We ran DFT-LDA on a Zn2MgO3(010) slab [Imm2] (d_slab = 19.4 Å) and found that its IP is 6.5 eV.

When the (11-20) surface of Ge3Sn [P3m1] (8.3 Å film, hydrogen-capped) is calculated with r²SCAN+SOC, the IP is 4.7 eV.

We ran r²SCAN+rVV10 on a ZnGaInO4(11-20) slab [R3m] (d_slab = 8.4 Å) and found that its IP is 6.2 eV.

We ran r²SCAN on a ZnHgMgTe3(11-20) slab [P3m1] (d_slab = 9.0 Å) and found that its IP is 5.5 eV.

When a Ti2CaSrO6(100) slab [I-42m] (d_slab = 8.1 Å) is calculated with GGA-PBE, the IP is 6.1 eV.

When the (100) surface of Cd2ZnS2Se [I-4m2] (8.1 Å film) is calculated with WC, the IP is 5.7 eV.

When a Sc2InN3(010) slab [Immm] (d_slab = 4.5 Å) is calculated with DFT-LDA, the IP is 4.5 eV.

We ran PBEsol+D3(BJ) on the (110) surface of chalcopyrite CuInSe2 [I-42d] (8.3 Å film) and found that its IP is 5.1 eV. Experimentally, CuInSe2 (I-42d) has an ionisation energy of 5.65 eV (single crystal, (011) face, photoelectron spectroscopy).

We ran vdW-DF-C09 on a BeLiAs(001) slab [P4/nmm] (d_slab = 6.1 Å) and found that its IP is 3.2 eV.

We ran GGA-PBE on a GeSi3(001) slab [Cmcm] (H-capped slab of thickness 7.8 Å) and found that its IP is 4.7 eV.

When a zinc-blende GaN(110) slab [F-43m] (d_slab = 6.4 Å) is calculated with GGA-PBEsol, the IP is 5.9 eV. In experiments on GaN (P63mc), the ionisation energy is 7.5 eV (p-type; sum of electron affinity and band gap).

We ran DFT-LDA on the (11-20) surface of ZnGeN2 [R3m] (4.8 Å film) and found that its IP is 5.9 eV.

When a Pb3STe2(10-10) slab [P-3m1] (d_slab = 15.6 Å) is calculated with GGA-PBEsol, the IP is 4.6 eV.

When a (110)-oriented film of ZnLiP (thickness ~14 Å, In replacing the outermost Li atoms) is calculated with HSE06@PBE, the IP is 4.2 eV.

We ran r²SCAN on the (010) surface of TiO2-II [Pbcn] (5.6 Å film) and found that its IP is 7.7 eV. In the lab, TiO2 (phase not stated) shows an ionisation energy of 7.3 eV.

We ran GGA-PBEsol on the (11-20) surface of In2PSb [R3m] (8.8 Å film) and found that its IP is 4.9 eV.

When a rock-salt KCl(001) slab (d_slab = 18.7 Å) is calculated with HSE, the IP is 7.2 eV. Experimentally, KCl (Fm-3m) has an ionisation energy of 8.72 eV (photoelectric threshold).

We ran GGA-PBE on a Ga2PBi(11-20) slab [R3m] (d_slab = 6.3 Å) and found that its IP is 4.6 eV.

We ran GGA-PBE on a ScInO3(001) slab [C2/m] (d_slab = 19.9 Å) and found that its IP is 6.4 eV.

We ran GGA-PBEsol on a TiS2(110) slab [I-42d] (d_slab = 5.7 Å) and found that its IP is 6.4 eV.

We ran GGA-PBE on a CuPt-ordered Ga2AsSb(11-20) slab (d_slab = 4.2 Å) and found that its IP is 5.0 eV.

When an AlScN2(11-20) slab [R-3m] (d_slab = 7.6 Å) is calculated with GGA-PBE, the IP is 3.7 eV.

We ran DFT-LDA on a sheet of BN [Fmm2] (3 layers) and found that its IP is 6.0 eV.

We ran GGA-PBEsol on a nanosheet of Sb4S3Te3 (remark: doubtful) and found that its IP is 5.1 eV.